DFT results

| formula | symmetry | system | method | remark | result | expt. |
|---|---|---|---|---|---|---|
| cubic Cd1 Cu4 In1 | No. 216 | - | PET-OMat-S (machine-learned potential) | - | Hill shear modulus 36.99 GPa; modulus of elasticity (Hill average) 98.93 GPa; c11 140.0 GPa; c12 81.90 GPa; c44 43.50 GPa; Hill-averaged Poisson ratio 0.337 | - |
| tetragonal As4 Cd1 Ga2 Sn1 | No. 121 | - | DFT (PBEsol) | - | Hill shear modulus 31.07 GPa; modulus of elasticity (Hill average) 79.89 GPa; c11 89.75 GPa; c12 48.21 GPa; c13 48.26 GPa; c33 90.70 GPa | - |
| HfTi2CrC4 | C2/m | - | MACE-MPA-0 (machine-learned potential) | - | Hill shear modulus 178.5 GPa; modulus of elasticity (Hill average) 434.0 GPa; Hill-averaged Poisson ratio 0.216; polycrystalline longitudinal sound velocity 8.063 km/s; polycrystalline shear wave velocity 4.853 km/s; elastic Debye temperature θ_D 735.6 K | - |
| hcp Cu | P63/mmc | - | MACE-MPA-0 (machine-learned potential) | - | Hill shear modulus 46.21 GPa; modulus of elasticity (Hill average) 124.0 GPa; c11 200.0 GPa; c12 117.9 GPa; c13 75.40 GPa; c33 235.4 GPa | Cu (Fm-3m): shear modulus 48.3 GPa (293 K, isotropic aggregate); Cu (fcc, Fm-3m): Young's modulus 129.8 GPa |
| ZrPd3 | Pm-3m | on the lattice of YPd3 | DFT (PBEsol) | doubtful: differences from other cells or methods may come from unequal k-meshes, smearings or other settings | Hill shear modulus 69.42 GPa; modulus of elasticity (Hill average) 178.8 GPa; c11 216.1 GPa; c12 103.0 GPa; c44 79.63 GPa | - |
| Mn2Pd8Ga | C2/m | - | PET-OMat-S (machine-learned potential) | not the ground state | Hill shear modulus 42.52 GPa; modulus of elasticity (Hill average) 115.8 GPa; Hill-averaged Poisson ratio 0.362; polycrystalline longitudinal sound velocity 4.374 km/s; polycrystalline shear wave velocity 2.035 km/s; elastic Debye temperature θ_D 275.7 K | - |
| tetragonal Cd4 Hg1 S5 | No. 82 | - | PET-OMat-S+D3(BJ) (machine-learned potential) | - | Hill shear modulus 16.41 GPa; modulus of elasticity (Hill average) 44.96 GPa; c11 75.22 GPa; c12 46.12 GPa; c13 51.69 GPa; c33 69.58 GPa | - |
| cubic Hg1 Ta3 | No. 223 | - | PET-MAD-S 1.6 (machine-learned potential) | - | Hill shear modulus 37.76 GPa; modulus of elasticity (Hill average) 105.8 GPa; c11 315.8 GPa; c12 106.8 GPa; c44 15.96 GPa; Hill-averaged Poisson ratio 0.400 | - |
| beta-Y2Si2O7 | C2/m | - | MACE-MPA-0 (machine-learned potential) | - | Hill shear modulus 57.62 GPa; modulus of elasticity (Hill average) 151.0 GPa; Hill-averaged Poisson ratio 0.310; polycrystalline longitudinal sound velocity 7.348 km/s; polycrystalline shear wave velocity 3.853 km/s; elastic Debye temperature θ_D 539.4 K | shear modulus 65 GPa, Young's modulus 188 GPa (beta (type C), ceramic, 300 K, nanoindentation), Poisson's ratio 0.32 |
| monoclinic As1 In4 P3 Sr4 | No. 6 | - | PET-OMAD-S (machine-learned potential) | - | Hill shear modulus 26.12 GPa; modulus of elasticity (Hill average) 65.44 GPa; Hill-averaged Poisson ratio 0.253; polycrystalline longitudinal sound velocity 3.988 km/s; polycrystalline shear wave velocity 2.295 km/s; elastic Debye temperature θ_D 252.1 K | - |
| monoclinic Cu1 Ir2 | No. 10 | - | MACE-MPA-0 (machine-learned potential) | - | Hill shear modulus 114.5 GPa; modulus of elasticity (Hill average) 301.7 GPa; Hill-averaged Poisson ratio 0.318; polycrystalline longitudinal sound velocity 4.870 km/s; polycrystalline shear wave velocity 2.517 km/s; elastic Debye temperature θ_D 350.4 K | - |
| trigonal Cl6 Cs1 Hg1 Tl1 | No. 149 | - | DFT (PBEsol) | - | Hill shear modulus 4.16 GPa; modulus of elasticity (Hill average) 11.44 GPa; c11 26.82 GPa; c12 17.17 GPa; c13 10.82 GPa | - |
| CaSnN2 | Pmmn | - | DFT (PBEsol) | - | Hill shear modulus 46.85 GPa; modulus of elasticity (Hill average) 121.5 GPa; Hill-averaged Poisson ratio 0.297; polycrystalline longitudinal sound velocity 5.632 km/s; polycrystalline shear wave velocity 3.025 km/s | - |
| tetragonal C1 O2 | No. 136 | - | rVV10 | - | Hill shear modulus 4.57 GPa; modulus of elasticity (Hill average) 11.89 GPa; c11 11.29 GPa; c12 8.65 GPa; c13 8.89 GPa | C1 O2 (solid, Pa-3): Young's modulus 13.12 GPa (80 K) |
| triclinic Ge3 N4 O2 Si1 | No. 1 | - | SevenNet-0 (machine-learned potential) | - | Hill shear modulus 59.97 GPa; modulus of elasticity (Hill average) 145.2 GPa; Hill-averaged Poisson ratio 0.211; polycrystalline longitudinal sound velocity 6.361 km/s; polycrystalline shear wave velocity 3.851 km/s; elastic Debye temperature θ_D 529.4 K | - |
| orthorhombic Bi2 Mg1 Sn2 | No. 36 | - | PET-MAD-S 1.6 (machine-learned potential) | doubtful | Hill shear modulus 18.30 GPa; modulus of elasticity (Hill average) 48.28 GPa; Hill-averaged Poisson ratio 0.319; polycrystalline longitudinal sound velocity 2.957 km/s; polycrystalline shear wave velocity 1.524 km/s; elastic Debye temperature θ_D 166.0 K | - |
| triclinic C6H5IN2 | No. 2 | - | PET-MAD-S 1.6+D3(BJ) (machine-learned potential) | - | Hill shear modulus 8.18 GPa; modulus of elasticity (Hill average) 19.83 GPa; Hill-averaged Poisson ratio 0.213 | - |
| hexagonal Ni1 Sc1 Ti1 | No. 189 | - | PET-OMat-S (machine-learned potential) | - | Hill shear modulus 29.04 GPa; modulus of elasticity (Hill average) 79.66 GPa; c11 135.7 GPa; c12 111.2 GPa; c13 72.03 GPa; c33 149.4 GPa | - |
| CaPdAu | Imma | - | SevenNet-0 (machine-learned potential) | - | Hill shear modulus 23.57 GPa; modulus of elasticity (Hill average) 65.35 GPa; Hill-averaged Poisson ratio 0.386; polycrystalline longitudinal sound velocity 3.705 km/s; polycrystalline shear wave velocity 1.595 km/s; elastic Debye temperature θ_D 196.0 K | - |
| monoclinic Cl3 Cs1 I1 In2 Tl1 | No. 6 | - | PET-OMat-S (machine-learned potential) | doubtful: it relaxed to a cell whose proportions differ from the given one's by over 8% | Hill shear modulus 3.53 GPa; modulus of elasticity (Hill average) 9.27 GPa; Hill-averaged Poisson ratio 0.315; polycrystalline longitudinal sound velocity 1.804 km/s; polycrystalline shear wave velocity 0.939 km/s; elastic Debye temperature θ_D 90.34 K | - |
| Bi3AlO | Pm-3m | - | MACE-MPA-0 (machine-learned potential) | - | Hill shear modulus 9.04 GPa; modulus of elasticity (Hill average) 26.06 GPa; c11 99.48 GPa; c12 60.43 GPa; c44 5.09 GPa; Hill-averaged Poisson ratio 0.441 | - |
| trigonal Al5 Ni1 | No. 164 | - | MACE-MPA-0 (machine-learned potential) | - | Hill shear modulus 32.16 GPa; modulus of elasticity (Hill average) 86.29 GPa; c11 127.8 GPa; c12 71.73 GPa; c13 68.10 GPa; c33 147.3 GPa | - |
| monoclinic C1 Co2 Sn2 Y2 | No. 12 | - | PET-OMat-S (machine-learned potential) | - | Hill shear modulus 36.91 GPa; modulus of elasticity (Hill average) 97.49 GPa; Hill-averaged Poisson ratio 0.321; polycrystalline longitudinal sound velocity 4.499 km/s; polycrystalline shear wave velocity 2.312 km/s; elastic Debye temperature θ_D 290.3 K | - |
| hexagonal In1 Se1 | No. 186 | - | rVV10 | - | Hill shear modulus 13.32 GPa; modulus of elasticity (Hill average) 34.51 GPa; c11 58.74 GPa; c12 20.72 GPa; c13 15.23 GPa; c33 39.42 GPa | - |